Simulation summary

We ran PBE0@PBE on MgGeN2 (magnesium germanium nitride) in P3m1 and found that its calculated energy band gap is 2.15 eV. In the lab, MgGeN2 (Pna21) shows a band gap of 4.28 eV (film, optical transmittance).
When NiPS3 (nickel hexathiohypodiphosphate) in C2/m (ε_[100] = +1%, uniaxial) is calculated with PBE+D3(BJ), the a-axis lattice constant is 5.806 Å, the lattice parameter b is 9.935 Å, the cell parameter along the c axis is 6.447 Å, the ρ_calc is 3.478 g/cc, the avg. NN distance r_NN is 2.114 Å and the shortest S nearest-neighbour distance is 2.039 Å. In the lab, NiPS3 (monoclinic layered, C2/m) shows a = 5.815, b = 10.087, c = 6.627 Å (powder XRD, on the paper's own axes).
When a sheet of In4TeSeS2 (+2% uniaxial strain in its plane, at right angles to a shortest lattice vector) is calculated with optB86b-vdW (remark: doubtful), the ionization potential is 5.97 eV.
When Sr2HfSnO6 in P4/mmm (under 4 GPa pressure) is calculated with HSE06@PBE, the calculated smallest valence-to-conduction band gap at the same k-point is 5.138 eV.
When LiCaCu4 in Cmmm (biaxially strained by +1.5% in the (100) plane) is calculated with PBE, the average volume per atom is 16.5 Å³ per atom.
We ran LDA on Ag5CuIn2 in Pmm2 (shear strain of +5.4% between the [100] and [001] directions) and found that its electronic DOS in a window of about ±0.2 eV centered on the Fermi energy is 0.334 states/eV per atom.
When Si2CN4 in Aea2 is calculated with HSE06@PBE, the calculated smallest valence-to-conduction band gap at the same k-point is 5.803 eV.
We ran PBEsol on VMoN2 in P-3m1 (biaxially strained by +2.4% in the (0001) plane) and found that its average volume per atom is 9.5 Å³ per atom.
We ran PBEsol+D3(BJ) on MgS (magnesium monosulfide) in P3m1 and found that its calculated energy band gap is 3.43 eV.
We ran MACE-MPA-0 (machine-learned potential) on Cu2PtNi in R3m and found that its heat of formation is -0.03 eV/atom.
When Mn3Co3Sn2 in P4mm is calculated with PBEsol (remark: not the ground state), the total magnetic moment per atom is 1.35 μB per atom.
We ran PBEsol on ordered Sn0.25Si0.75 in P-4m2 (shear strain of +1.8% between the [100] and [001] directions) and found that its elastic strain energy is 1.327 meV atom⁻¹ and its shear stress τ is 1.016 GPa.
We ran LDA on ordered Mg0.5Zn0.5O in P3m1 (remark: doubtful: it includes the strain energy of another functional's geometry) and found that its E − E(C2/m) is 13.31 meV atom⁻¹.
When body-centered cubic metallic silver is calculated with PBEsol, the electronic DOS in a window of about ±0.2 eV centered on the Fermi energy is 0.283 states/eV per atom, the average Fermi velocity is 13.62 10⁵ m/s, the elastic modulus C11 is 109.4 GPa, the elastic modulus C12 is 118.8 GPa and the elastic modulus C44 is 71.85 GPa.
We ran EAM (force field) on Pt7Au in Fm-3m and found that its K_0 is 267 GPa.
When Zn2YNbO6 in Cc is calculated with PBE, the heat of formation is -2.35 eV/atom.